Calculations on AlN in P-6m2, No. 187 with rVV10 (remark: without LO-TO splitting) yield a highest optical phonon frequency at Γ of 838 cm-1. As measured, AlN (F-43m) has a highest zone-centre phonon of 646 cm⁻¹ (film, infrared spectroscopic ellipsometry).
With PBEsol, we obtain for Al7N2P3As2 in Imm2, No. 44 ([001] axis strained by +3%, remaining dimensions unchanged) a mean distance to the closest neighbouring atom of 2.231 angstrom, a shortest N–neighbor distance in the first coordination shell of 2.042 angstrom and a maximum first-shell bond length around nitrogen of 2.055 angstrom.